{"compound": "V8Mo4Cr", "space_group": "C2/m", "method": "PBEsol", "mean atomic volume [Å³ per atom]": 13.5}
{"compound": "triclinic Ga5AlP2Sb4", "space_group": "No. 1", "system": "neutral P on the Sb site (P(Sb)) (next to 4 Ga), supercell of 24 atoms", "method": "HSE06", "calculated width of the largest electronic gap close to E_F [eV]": 1.085, "calculated HOMO-LUMO energy gap ΔE_HL [eV]": 1.085}
{"compound": "monoclinic ordered CdS0.25Se0.75 (010)", "space_group": "No. 12", "system": "5.9 Å thick layer", "method": "LDA", "remark": "doubtful: it includes the strain energy of another functional's geometry", "surface energy σ [J m-2]": 0.89}
{"compound": "hexagonal WNi7", "space_group": "No. 187", "system": "Fe replacing Ni (Fe(Ni)) (site 2 of 3), 1 out of 21", "method": "PBEsol", "substitution energy E_sub [eV]": 0.18}
{"compound": "monoclinic Hf9Se2S16", "space_group": "No. 12", "system": "dopant pair: middle", "method": "r2SCAN+D3(BJ)", "defect–defect interaction energy (negative if attractive) [eV]": -0.012}
{"compound": "tetragonal Au2AgZn (110)", "space_group": "No. 123", "system": "10.4 Å thick layer", "method": "r2SCAN", "mean distance to the closest neighbouring atom [Å]": 2.707, "geometric slab thickness excluding atomic radii [Å]": 8.876, "shortest nearest-neighbor distance [Å]": 2.625}
{"compound": "tetragonal zircon BiVO4", "space_group": "I41/amd", "system": "W substituting for V, 25% W", "method": "r2SCAN", "M_tot per cell [Bohr magnetons]": 1, "maximum local spin moment [Bohr magnetons]": 0.339}
{"compound": "orthorhombic Hf2ZrRu3Co3Al3", "space_group": "No. 44", "method": "r2SCAN", "mean atomic volume [Å³ per atom]": 14.4}
{"compound": "trigonal BaV2CoO8 (10-10)", "space_group": "No. 147", "system": "4.5 Å thick layer", "method": "SevenNet-0 (machine-learned potential)", "surface energy σ [J m-2]": 0.34}
{"compound": "orthorhombic SrNbO3", "space_group": "No. 62", "method": "r2SCAN", "mean atomic volume [Å³ per atom]": 13.1, "experiment": "volume 13.07 Å³/atom (diffraction)"}
{"compound": "CaLaCuGa", "system": "(110) film, slab thickness of about 10 Å", "method": "PBEsol", "density of electronic states g(E) within roughly 0.2 eV on either side of the Fermi level [states/eV per atom]": 0.636}
{"compound": "monoclinic BaH4O2I2", "space_group": "No. 15", "system": "Te replacing I (Te(I)), 1 out of 8", "method": "BEEF-vdW", "remark": "doubtful: it includes the strain energy of another functional's geometry", "substitution energy E_sub [eV]": 2.33}
{"compound": "As2Se3", "space_group": "P-3m1", "system": "sheet, 3 layers", "method": "rVV10", "electron effective mass m* [m0]": 0.09}
{"compound": "AuInSn", "space_group": "Cm", "system": "neutral Au vacancy (site 1 of 4), 36-atom cell", "method": "r2SCAN+rVV10", "density of electronic states g(E) within roughly 0.4 eV on either side of the Fermi level [states/eV per atom]": 0.371}
{"compound": "triclinic Ag4Hg2Sn2S5ClSe2", "space_group": "No. 1", "system": "dopant pair: middle", "method": "PET-OMat-S (machine-learned potential)", "defect–defect interaction energy (negative if attractive) [eV]": -0.010}
{"compound": "cubic Y6In2NO", "space_group": "No. 225", "system": "S replacing N (S(N)), 14.3% S substitution", "method": "r2SCAN", "cell length a [Å]": 9.627, "mean distance between the dopant and its 6 nearest neighbours [Å]": 2.542, "volumetric strain based on volume per atom [%]": 1.497}